AuAg$_2$Sb (space group P$\bar{3}$m1, trigonal)
functional: GGA-PBEsol
ρλ figure of merit for basal-plane transport: 9.286 10⁻¹⁶ Ω m²
ρ$_0$ × λ (∥ c): 12.08 10⁻¹⁶ Ω m²

rock-salt LiCl
functional: GGA-PBE
Voigt–Reuss–Hill shear modulus: 20.39 GPa
modulus of elasticity (Hill average): 50.40 GPa
C$_{11}$: 51.93 GPa
C$_{12}$: 21.77 GPa
C$_{44}$: 24.95 GPa
Poisson's ratio ν$_H$ in the Hill approximation: 0.236
lab value: shear modulus = 19.23 GPa (rock salt, 295 K, Hill average of measured single-crystal constants, ultrasonic pulse), Young's modulus = 47.97 GPa (NaCl structure, polycrystal, 298 K, Voigt-Reuss-Hill average of single-crystal constants, from single-crystal elastic constants), C11 = 49.27 GPa (B1, single crystal, 298 K, adiabatic), C12 = 23.1 GPa (single crystal, 300 K), C44 = 24.6 GPa (rock-salt, single crystal, 298 K), Poisson's ratio = 0.248 (NaCl structure, polycrystal, 298 K, Voigt-Reuss-Hill average of single-crystal constants, from single-crystal elastic constants)

ZrTiSi (space group R3m, rhombohedral)
functional: GGA-PBEsol
heat of formation: -0.3 eV/atom

YAuO$_2$ (space group P6$_3$/mmc, hexagonal)
functional: GGA-PBEsol
frequency of the lowest Γ-point optical mode (negative values denote imaginary frequencies): 23.75 cm⁻¹

fluorite CdF$_2$, (001)-plane biaxial strain: +1.6%, cell clamped out of plane
functional: AM05
E$_{strain}$: 5.414 meV atom⁻¹
average in-plane stress (tensile positive): 3.695 GPa

ordered Si$_{0.5}$Ge$_{0.25}$Sn$_{0.25}$ (space group Fmm2, orthorhombic), -1.5% strain along the [010] axis, no transverse cell relaxation
functional: GGA-PBEsol
E$_{strain}$: 1.707 meV atom⁻¹
stress along the uniaxial loading direction (positive for tension): -1.380 GPa

SrAlSiH (space group P3m1, trigonal)
functional: PBE0@PBE
computed E$_g$^dir: 2.365 eV

cooperite (PtS), at 3 GPa
functional: GFN1-xTB (tight binding)
remark: doubtful: it relaxed to a cell whose proportions differ from the given one's by over 8%
average volume per atom: 18 Å^3/atom
lab value: PtS (P42/mmc) at ambient pressure: volume = 18.36 Å³/atom (diffraction)

dolomite CaMgC$_2$O$_6$
functional: PET-OMat-S (machine-learned potential)
isotropic average of the lattice thermal conductivity tensor at 300 K: 6.112 W/mK
in-plane (⊥ c) lattice thermal conductivity at 300 K: 6.430 W/mK
κ$_L$,c(300 K): 5.476 W/mK
average κ$_L$ at 300 K (isotopically pure): 6.148 W/mK
lab value: thermal conductivity = 4.72 W/(m K) (polycrystal, 300 K, steady-state longitudinal heat flow), thermal conductivity = 4.7 W/(m K) (dolomite, single crystal, in the basal plane, 298 K), thermal conductivity = 4.3 W/(m K) (dolomite, single crystal, along c, 298 K)

TaVMoP$_3$ (space group P3m1, trigonal)
functional: PET-OMat-S (machine-learned potential)
average volume per atom: 15 Å^3/atom

NbSiC2 (space group P3m1)
functional: PET-OMat-S (machine-learned potential)
bulk modulus B: 185 GPa

zinc-blende BeSe (space group F-43m), at 12 GPa
functional: GGA-PBEsol
average volume per atom: 15 Å^3/atom

half-Heusler ZrNiGe
functional: GGA-PBE
hole effective mass (harmonic mean over directions): 0.584 m0
Voigt–Reuss–Hill shear modulus: 79.13 GPa
modulus of elasticity (Hill average): 199.3 GPa
C$_{11}$: 242.4 GPa
C$_{12}$: 85.79 GPa

alpha-Pt$_2$Si, at 6 GPa
functional: RPBE
near-Fermi-level density of states (DOS, window half-width ≈ 0.2 eV): 0.254 states/eV per atom
average v$_F$: 10.38 10⁵ m/s

ZnTe (space group F$\bar{4}$3m, cubic)
functional: PET-OMAD-S (machine-learned potential)
average volume per atom: 28 Å^3/atom
lab value: volume = 28.22 Å³/atom (diffraction)

zinc-blende ZnSe (space group F-43m), +1.6% biaxial strain in the (001) plane
functional: GGA-PBEsol
remark: without LO-TO splitting
top zone-centre optical mode: 205 cm⁻¹
lab value: unstrained ZnSe (zinc blende, F-43m): highest zone-centre phonon = 205 cm⁻¹ (powder, 300 K, Raman scattering)

TiNi$_2$B (space group Fm$\bar{3}$m, cubic)
functional: r²SCAN
near-Fermi-level density of states (DOS, window half-width ≈ 0.2 eV): 0.680 states/eV per atom
average v$_F$: 2.712 10⁵ m/s

cuprite Cu$_2$O
functional: GW (G0W0@PBE)
computed E$_g$^dir: 1.325 eV
lab value: band gap = 2.1 eV (298 K)

TiRhCoAl (space group P4mm, tetragonal)
functional: GGA-PBE
average volume per atom: 13 Å^3/atom

rock-salt BaS, +2.4% isotropic strain within the (001) plane
functional: PET-OMat-S+D3(BJ) (machine-learned potential)
frequency of the lowest Γ-point optical mode (negative values denote imaginary frequencies): 117.3 cm⁻¹
isotropic average of the lattice thermal conductivity tensor at 300 K: 4.661 W/mK
in-plane (⊥ c) lattice thermal conductivity at 300 K: 4.171 W/mK
κ$_L$,c(300 K): 5.639 W/mK
average κ$_L$ at 300 K (isotopically pure): 4.682 W/mK

ordered Hf$_{0.25}$Zr$_{0.5}$Ti$_{0.25}$N (space group I$\bar{4}$m2, tetragonal)
functional: r²SCAN
C$_{33}$: 571.8 GPa
C$_{44}$: 135.8 GPa
Poisson's ratio ν$_H$ in the Hill approximation: 0.244
longitudinal sound velocity v$_l$ (polycrystalline): 7.629 km s⁻¹
polycrystalline shear wave velocity: 4.439 km s⁻¹
Debye temperature from elastic constants: 651.8 K

ordered Cd$_{0.25}$Zn$_{0.75}$O (space group P$\bar{4}$3m, cubic)
functional: MS2
remark: doubtful: it includes the strain energy of another functional's geometry
heat of formation: -1.2 eV/atom

MgZn$_2$O$_3$ (space group I$\bar{4}$m2, tetragonal), uniaxial strain ∥ [001]: +3%
functional: GGA-PBEsol
lattice parameter along the a axis: 3.198 Å
unit-cell edge length c: 13.92 Å
ρ: 4.737 g/cc
mean nearest-neighbour (NN) spacing: 1.973 Å
shortest O–neighbor distance in the first coordination shell: 1.969 Å
maximum first-shell bond length around oxygen: 1.981 Å

cubic AlSb
functional: revPBE+D3
average volume per atom: 30 Å^3/atom
lab value: volume = 28.86 Å³/atom (diffraction)